DFT results

formula; symmetry; system; functional; remark; result; measured
rhombohedral TiPbBr₆; R3; 2D sheet, 1-layer slab; rSCAN; -; ionization energy 7.12 eV; -
GeSi3C3Sn; P3m1; -; PET-MAD-S 1.6 (machine-learned potential); -; formation enthalpy 0.35 eV/atom; -
tetragonal BiNb; I4₁md; (110) surface plane, film thickness 4.1 Å; WC; -; work function Φ 4.44 eV; -
Pb6SeTe5; P-3m1; (10-10) surface, 11.7 Å film; MACE-MPA-0 (machine-learned potential); -; surface energy 0.27 J/m2; -
HfSnSe4; C2/m; sheet, 1 layer; PET-OMAD-S (machine-learned potential); doubtful: it includes the strain energy of another functional's geometry; formation enthalpy -0.78 eV/atom; -
rutile TiO₂; P4₂/mnm; -; HSE06; -; theoretical min. direct gap 3.360 eV; smallest direct gap 3.2 eV (rutile)
alpha-KHF₂; -; (100) surface plane, film thickness 14.0 Å; r2SCAN; -; ionization energy 8.66 eV; -
1T-NbSe₂; -; bismuth-for-niobium substitution, 25% Bi-doped; PBE+D3(BJ); -; DOS within ~0.4 eV of EF 0.406 states/eV per atom; -
cubic Nb₃Ti; Fm3̄m; -; PBE; -; bulk modulus B 153 GPa; -
tetragonal SnPbO₂; P4mm; 2D sheet, 3 monolayers; r2SCAN; doubtful; CBM depth below vacuum 5.69 eV; -
rhombohedral GaInS₃; R3c; -; PET-OMat-S (machine-learned potential); without LO-TO splitting; highest optical phonon frequency at Γ 337 cm⁻¹; -
orthorhombic Rb₂Se₃; Cmc2₁; -; PBEsol; -; "lattice constant a 7.580 Å; b lattice parameter 10.96 Å; lattice parameter c 7.691 Å; D_calc 4.239 g/cc; ⟨dNN⟩ 2.802 Å; min. internuclear distance 2.411 Å"; a = 7.856, b = 10.858, c = 7.977 Å (crystal structure determination, on the paper's own axes)
L12 InMg₃; Pm3̄m; neutral indium-site vacancy, In-rich environment, 32 atoms per supercell; PBEsol; -; ΔEf 1.49 eV; -
chalcopyrite InAgS₂; -; (110) surface plane, film thickness 8.4 Å; r2SCAN; -; CBM depth below vacuum 4.48 eV; -
MgCd2Hg3O6; Cm; -; SevenNet-l3i5 (machine-learned potential); -; "Voigt–Reuss–Hill shear modulus 14.34 GPa; E_VRH 40.67 GPa; highest Γ-point phonon frequency of the simulation cell 478.6 cm⁻¹; Poisson's ratio from the Hill-averaged bulk and shear moduli 0.418; longitudinal acoustic velocity (polycrystalline average) 3.622 km s⁻¹; transverse sound velocity vt of the polycrystalline aggregate 1.360 km s⁻¹"; -
Y3ThP8; Pm; -; PBEsol; -; formation enthalpy -1.04 eV/atom; -
monoclinic ordered FeGe₀.₅Si₀.₅; P2₁; (001) surface plane, film thickness 9.2 Å; PBE; -; magnetic moment per atom 0.80 μB/atom; -
monoclinic InSc₅N₆; P2/m; -; PBE; -; theoretical band gap 0.54 eV; -
orthorhombic In₃AsSb₂; Imm2; zinc-for-indium substitution (next to 2 As and 2 Sb), 6.67% Zn-doped; PBEsol; -; "lattice constant a 4.464 Å; b lattice parameter 13.49 Å; lattice parameter c 6.348 Å; average nearest-neighbor distance at the 4-coordinate dopant site 2.569 Å; relative change in volume per atom -1.683 %"; -
In₃Al₃Se₄S₂; -; 2D sheet; PET-OMAD-S (machine-learned potential); -; mixing enthalpy ΔH_mix with respect to In₃Se₂S and Al₃Se₂S in the same 2D structure -9.349 meV/atom; -
rhombohedral ordered CuI₀.₂₅Cl₀.₇₅; R3m; sulfur-for-iodine substitution, 1 in every 4, with -1% equibiaxial strain parallel to (111) in the ordered crystal's frame; PBEsol; -; "theoretical largest Eg near the Fermi energy 0.641 eV; theoretical ε(lowest unoccupied) − ε(highest occupied) 0.000 eV"; -
zinc-blende BP; -; (110) surface plane, film thickness 6.4 Å; rSCAN; -; theoretical band gap 0.88 eV; bulk BP (zinc blende, F-43m): band gap 2.0 eV
rhombohedral Ti₂NiMnO₆; R3; hafnium-for-titanium substitution (site 1 of 2), on 1 of 8 sublattice sites; PBEsol; "not the ground state; doubtful"; energy of substitution -0.80 eV; -
Hf2ZrTiSe8; P-3m1; Bi substituting for Se (site 3 of 4), 12.5% Bi; r2SCAN; -; DOS within ~0.4 eV of EF 0.239 states/eV per atom; -